Computed values

Q: What does r2SCAN meta-GGA give for AgMnF3 (Pm-3m) (remark: doubtful)?
A: The volume is 14 Å³/atom.

Q: What does HSEsol+SOC give for C<sub>4</sub>H<sub>10</sub>NO<sub>5</sub>Re (Pca2<sub>1</sub>, #29) (at 1 gigapascals)?
A: The calculated smallest direct gap is 5.216 eV.

Task: estimate the HSE06 hybrid DFT result for BeS (P4<sub>2</sub>/mnm, #136).
Answer: calculated band gap 4.3 eV
In experiments on BeS (F-43m), the band gap is 5.5 eV.

Q: What does PET-OMAD-S (machine-learned potential) give for SnNiAu (P-62m, #189) (+1.6% biaxial strain parallel to (11-20))?
A: The energy relative to the unstrained cell is 2.309 meV/atom and the mean in-plane stress, positive in tension is 1.399 GPa.

Task: estimate the HSE06 hybrid DFT result for Co8P8Te5Se3 (P1).
Answer: longest distance from Se to its first shell of neighbours 2.537 Å

Q: What does HSE06 hybrid DFT give for ilmenite-type ZnGeO<sub>3</sub> (R-3, #148)?
A: The calculated smallest direct gap is 4.607 eV and the hole mass (harmonic mean over directions) is 1.990 m_e.

Task: estimate the DFT (PBEsol) result for Bi<sub>2</sub>AgS<sub>3</sub>F (P2<sub>1</sub>/m, #11).
Answer: volume 21 Å³/atom

Q: What does rSCAN give for Li<sub>4</sub>HF<sub>3</sub> (Pm-3m, #221) (-1.5% strain applied along the [111] axis)?
A: The electron effective mass is 1.23 m_e.

Q: What does SCAN+rVV10 give for Ag3PS4 (I-42m) (-2% biaxial strain in the (001) plane)?
A: The volume is 21 Å³/atom.
When unstrained Ag3PS4 (Pmn21) is measured, the volume is 21.32 Å³/atom (diffraction).

Q: What does PET-OMAD-S (machine-learned potential) give for ZnSn<sub>2</sub>PbTe<sub>4</sub> (P4mm, #99) (at 6 gigapascals)?
A: The volume is 27 Å³/atom.

Q: What does WC give for Sn<sub>4</sub>CoFe (I422, #97)?
A: The magnetic moment is 0.1 μB/atom.

Task: estimate the r2SCAN meta-GGA result for Au<sub>4</sub>Cr (I4/m, #87) (120° spiral magnetic order).
Answer: magnetic moment 0.0 μB/atom

Task: estimate the HSE06 hybrid DFT result for In<sub>4</sub>Sb<sub>3</sub>Se (Cmmm, #65).
Answer: density of states within about 0.2 eV of the Fermi level 0.399 states/eV per atom

Task: estimate the TM result for TiTa<sub>2</sub>Sr<sub>3</sub>O<sub>9</sub> (P-3m1, #164).
Answer: formation energy -3.1 eV/atom

Q: What does r2SCAN meta-GGA give for Pb2Zn2STe3 (C2/m)?
A: The mean distance from the Zn site to its 6 nearest neighbours is 2.827 Å.

Task: estimate the r2SCAN meta-GGA result for CuRh<sub>5</sub>Fe<sub>2</sub> (I4/mmm, #139).
Answer: formation energy 0.0 eV/atom

Q: What does HSE06 hybrid DFT give for Ga<sub>3</sub>BP<sub>2</sub>Sb<sub>2</sub> (Cm, #8) (remark: doubtful: it includes the strain energy of another functional's geometry)?
A: The formation energy is -0.2 eV/atom.

Q: What does DFT (PBEsol) give for Cd2Zn3Se3Te2 (R3m) (at 1 GPa)?
A: The volume is 26 Å³/atom.

Q: What does r2SCAN meta-GGA give for GaPdRhTi (F-43m, #216)?
A: The density of states within about 0.2 eV of the Fermi level is 0.786 states/eV per atom and the mean Fermi velocity is 2.957 10⁵ m/s.

Task: estimate the r²SCAN+rVV10 result for WSbBi (C2/m, #12).
Answer: formation energy 0.2 eV/atom

Q: What does DFT (PBEsol) give for TaNbGe (P4/nmm, #129) (remark: doubtful: two programs disagree under PBEsol)?
A: The extinction coefficient at 589 nm is 2.751.

Q: What does SCAN give for CuIrMg<sub>2</sub>O<sub>6</sub> (R3, #146)?
A: The calculated band gap is 0.0 eV.

Q: What does r2SCAN meta-GGA give for YLa<sub>7</sub>O<sub>12</sub> (Pm, #6) (at 6 gigapascals)?
A: The longest distance from Y to its first shell of neighbours is 2.595 Å and the change in volume is -4.584 %.

Q: What does DFT (PBEsol) give for double perovskite WCdBa<sub>2</sub>O<sub>6</sub>?
A: The Poisson's ratio (Hill average) is 0.314, the longitudinal speed of sound in a polycrystal is 5.241 km/s, the transverse speed of sound in a polycrystal is 2.732 km/s and the elastic Debye temperature is 373.4 K.